Q: What does PBE give for orthorhombic Sc4O4TeSe (Cmmm)?
A: The computed smallest direct gap is 1.040 eV.

Task: estimate the GLLB-SC result for hexagonal InGa2N3 (P63mc).
Answer: computed smallest direct gap 1.386 eV

Task: estimate the HSE06@PBE result for monoclinic ordered Mg0.75Zn0.25S (C2/m) (-1.2% biaxial strain in the (010) plane).
Answer: computed smallest direct gap 2.995 eV

Experimentally, unstrained As2Se3 (phase not stated) has a smallest direct gap of 2.0 eV (single crystal, 300 K, optical absorption).
Task: estimate the HSE06@PBE result for monoclinic diarsenic triselenide (As2Se3) (C2/m) (+2% biaxial strain in the (100) plane).
Answer: computed smallest direct gap 1.046 eV

Task: estimate the r2SCAN+rVV10 result for rhombohedral ordered Sc0.5In0.5N (R-3m).
Answer: computed smallest direct gap 1.813 eV

Task: estimate the r2SCAN result for Mg2SO (P4/mmm).
Answer: computed smallest direct gap 3.981 eV

Q: What does PBE give for PbZrS3 (Pnma) (-1.2% biaxial strain in the (010) plane)?
A: The computed smallest direct gap is 1.308 eV.

Experimentally, unstrained SiO2 (P42/mnm) has an optical gap of 8.75 eV (single crystal, 290 K, optical absorption threshold).
Task: estimate the HSE06@PBE result for rutile-type silicon(IV) oxide (-3.6% uniaxial strain along [110]).
Answer: computed smallest direct gap 7.775 eV

Q: What does B3PW91 give for hexagonal ordered Sn0.25Ge0.75 (P-6m2) (remark: doubtful)?
A: The computed smallest direct gap is 0.442 eV.

Q: What does HSE06@PBE give for tetragonal HfSn3O8 (P-42m)?
A: The computed smallest direct gap is 3.389 eV.

Q: What does PBE+D3 give for orthorhombic CsPbBr2I (Amm2)?
A: The computed smallest direct gap is 1.314 eV.

When TiO2 (anatase, I41/amd) is measured, the smallest direct gap is 3.5 eV.
Q: What does B3LYP give for tetragonal titanium(IV) oxide (TiO2) (P42/nmc)?
A: The computed smallest direct gap is 4.273 eV.

Q: What does rev-vdW-DF2 give for In3P2As (Pmm2) (remark: doubtful: the gap is so narrow that the bands may be crossed or inverted)?
A: The computed smallest direct gap is 0.083 eV.

Task: estimate the r2SCAN0 result for monoclinic Al5InN6 (C2/m).
Answer: computed smallest direct gap 6.015 eV

Task: estimate the PBE0 result for orthorhombic Cs2Cu2Br5I (Fmm2) (on the lattice of Cs2Au2Br5I).
Answer: computed smallest direct gap 1.698 eV

Task: estimate the PBE+D3(BJ) result for GaIn2BP4 (Pm).
Answer: computed smallest direct gap 0.206 eV